Calculations on trigonal ZrPtS3Te (P3m1) (-0.5% (0001) biaxial strain) with r2SCAN+D3(BJ) yield an a-axis length of 3.700 Å, a c lattice constant of 11.50 Å, a mass density of 6.212 g/cm3, a mean nearest-neighbour distance of 2.538 Å, a shortest Pt–X distance (X in the first shell) of 2.462 Å and a longest Pt bond length in the first coordination shell of 2.599 Å.

Calculations on orthorhombic TaP (Cmcm) with r²SCAN (remark: doubtful) yield a lowest ω_opt(Γ) (< 0 if imaginary) of 45.41 cm^-1.

With WC, we obtain for BaBiSbO6 (P312) (remark: doubtful) a hole eff. mass (directional harmonic avg.) of 4.777 m_e.

Calculations on triclinic Y2Cl2IBr3 (P1) with rVV10 yield a ΔE_f of -2.22 eV/atom.

With r²SCAN, we obtain for tetragonal V3PtGeSi3 (P4mm) a mass density of 7.820 g/cm3, a mean nearest-neighbour distance of 2.531 Å, an a-axis length of 3.146 Å, a c lattice constant of 10.83 Å and an average V-site bond length (14 nearest neighbors) of 2.754 Å.

Calculations on tetragonal CoNi5Mg2C2 (I4/mmm) with r²SCAN (remark: doubtful) yield a ΔE_f of -0.12 eV/atom.

Calculations on tetragonal CsZnTlF4 (I4mm) with HSE06 yield an electron effective mass of 0.59 m_e.

Calculations on rhombohedral CaMgZnWO6 (R3) with r²SCAN yield an atomic volume of 11.5 Å^3/atom.

With PBEsol, we obtain for tetragonal SrZrPd2 (P4/mmm) an atomic volume of 21.4 Å^3/atom.

Calculations on tetragonal MgTaPt2 (P4/mmm) with r²SCAN yield an atomic volume of 15.8 Å^3/atom.

With vdW-DF2, we obtain for ZrTi2Al2 (P4/mbm) a density of states within about 0.2 eV of the Fermi energy of 1.102 states/eV per atom.

Calculations on MgOBr (C2/m) with r2SCAN+D3(BJ) yield a lowest ω_opt(Γ) (< 0 if imaginary) of -175.9 cm^-1.

Calculations on Ti3AsN2 (P63/mmc) with r²SCAN yield a resistivity ρ at 300 K of 45.0 μΩ-cm.

Calculations on orthorhombic Se (Cmme) with LDA+SOC yield a calculated band gap E_g of 0.74 eV. Measurements on Se (hexagonal, P3121) find a band gap of 1.74 eV (300 K, direct).

With HSE06, we obtain for Ba2NaAuO4 (P4/mmm) a lowest ω_opt(Γ) (< 0 if imaginary) of 62.24 cm^-1.

Calculations on tetragonal KAgC2 (P4/mmm) (-2.25% equibiaxial strain in (110), other strain components zero) with LDA yield an E(ε) − E(0) of 16.15 meV per atom and an avg. in-plane stress (+ = tension) of -5.428 GPa.

With PET-OMat-S (machine-learned potential), we obtain for tetragonal TaNbMoRh (P4mm) a bulk modulus of 214 GPa.

With HSE06, we obtain for tetragonal ordered MgS0.5Te0.5 (I-42d) an atomic volume of 27.6 Å^3/atom.

Calculations on rhombohedral Cs2RbRhF6 (R-3) with r²SCAN (remark: doubtful) yield a stiffness matrix element C44 of 26.07 GPa, a maximum phonon frequency at Γ (simulation cell) of 541.8 cm^-1, an alloy formation enthalpy from the R-3 parent compounds Cs3RhF6 and Rb3RhF6 of -28.90 meV per atom, a Poisson's ratio (Voigt–Reuss–Hill average) of 0.322, a v_L (polycrystal) of 3.533 km s⁻¹ and a polycrystalline transverse sound velocity of 1.809 km s⁻¹.

With r²SCAN, we obtain for rhombohedral La2FeNiO6 (R-3) (remark: doubtful) a lowest ω_opt(Γ) (< 0 if imaginary) of 37.76 cm^-1.

Calculations on triclinic Li2InGaS3Se (P1) with PBEsol yield a ΔE_f of -0.97 eV/atom.

Calculations on orthorhombic ordered PbSe0.8Te0.2 (Immm) with PBEsol (remark: doubtful) yield a lattice thermal conductivity at room temperature, averaged over x, y and z of 0.998 W m⁻¹ K⁻¹ and an average κ_L at room temperature (isotopically pure) of 1.000 W m⁻¹ K⁻¹. In the lab, PbSe0.8Te0.2 (alloy, Fm-3m) shows a thermal conductivity of 0.89 W/(m K) (295 K, less the electrons' part).

With r2SCAN+rVV10, we obtain for rhombohedral Ta2BeCo3 (R-3m) (in the Ta2BeNb3 lattice) a density of states within about 0.2 eV of the Fermi energy of 0.688 states/eV per atom, a spin polarization near E_F of -25.61 % and a maximum spin magnetic moment on a single atom of 2.142 μB.

Calculations on rhombohedral LiIrSe2 (R-3m) (+3% (11-20) biaxial strain) with HSE06 yield a calculated minimum vertical band gap of 1.856 eV.